Simulation summary

When Cd3Zn2SeTe4 (space group R3m) is calculated with PBEsol, the E_f is -0.41 eV atom⁻¹.
We ran SevenNet-l3i5+D3(BJ) (machine-learned potential) on Ag1 Au1 Cl2 Cs2 F4 (space group Fmmm, #69) and found that its E_f is -1.61 eV atom⁻¹.
When Cd2 Mg2 S1 Te3 (space group Cm, #8) is calculated with PBEsol, the E_f is -0.68 eV atom⁻¹.
We ran PBEsol+D3 on Ag1 La1 S2 Sr1 Te1 (space group Cmcm, #63) (remark: doubtful: it includes the strain energy of another functional's geometry) and found that its E_f is -1.59 eV atom⁻¹.
We ran LDA on N1 V8 (space group P4_2/mnm, #136) (remark: doubtful: it includes the strain energy of another functional's geometry) and found that its E_f is -0.42 eV atom⁻¹.
When Ca2 Cu1 O6 Ru1 (space group R3, #146) is calculated with SevenNet-l3i5 (machine-learned potential), the E_f is -1.64 eV atom⁻¹.
We ran MACE-MPA-0 (machine-learned potential) on V4MoSn (space group Amm2) and found that its E_f is -0.04 eV atom⁻¹.
We ran r2SCAN on Au3 Pt1 (space group P-6m2, #187) and found that its E_f is 0.03 eV atom⁻¹.
When Fe4 Pt5 V1 (space group P4/mmm, #123) is calculated with r2SCAN, the E_f is -0.40 eV atom⁻¹.
We ran rVV10 on a 2D slab of ordered GaTe0.5Se0.5 (space group Pnma, #62) (layer count 1) and found that its E_f is -0.36 eV atom⁻¹.
When Cd1 Hg8 Mg1 Se8 Te2 (space group C2, #5) is calculated with PBEsol, the E_f is -0.29 eV atom⁻¹.
When Hg3 Se1 Te4 Zn2 (space group Imm2, #44) is calculated with PBEsol, the E_f is -0.26 eV atom⁻¹.
When Ga6 La1 Ni1 Pt3 (space group P-6m2, #187) is calculated with LDA (remark: doubtful: it includes the strain energy of another functional's geometry), the E_f is -0.73 eV atom⁻¹.
When ordered Pt3Al0.5In0.5 (space group Fm-3m, #225) is calculated with r2SCAN+D3(BJ), the E_f is -0.56 eV atom⁻¹.
When ScBi2Se4Cl (space group C2/m) is calculated with LDA (remark: doubtful: it includes the strain energy of another functional's geometry), the E_f is -0.99 eV atom⁻¹.
When F6 Ga1 Y1 (space group Fm-3m, #225) is calculated with HSE06, the E_f is -3.57 eV atom⁻¹.
We ran r2SCAN on Cu4 Ge1 Mg2 S8 Si1 (space group Amm2, #38) and found that its E_f is -0.80 eV atom⁻¹.
We ran SCAN on Ga2 Ru1 (space group Fddd, #70) (remark: doubtful: it includes the strain energy of another functional's geometry) and found that its E_f is -0.49 eV atom⁻¹. As measured, it has a formation enthalpy of -123 kJ/mol (powder, high-temperature direct synthesis calorimetry).
When CdHg2S3 (space group Cmc21) is calculated with r2SCAN, the E_f is -0.39 eV atom⁻¹.
When Fe1 Mn2 Ni4 Pd4 Pt1 (space group P1, #1) is calculated with r2SCAN+rVV10 (remark: doubtful: it includes the strain energy of another functional's geometry), the E_f is -0.24 eV atom⁻¹.
When C1 N2 O2 Y2 (space group P-3m1, #164) is calculated with PBEsol, the E_f is -2.25 eV atom⁻¹.
When Ca1 Ir2 Zn4 (space group I4/mmm, #139) is calculated with r2SCAN+SOC (remark: doubtful: it includes the strain energy of another functional's geometry), the E_f is -0.33 eV atom⁻¹.
We ran HSE06 on Mg1 Mn1 O6 Sc2 (space group R-3, #148) and found that its E_f is -2.87 eV atom⁻¹.
We ran r2SCAN+rVV10 on LiP (lithium monophosphide) (space group P2_1/c, #14) and found that its E_f is -0.61 eV atom⁻¹.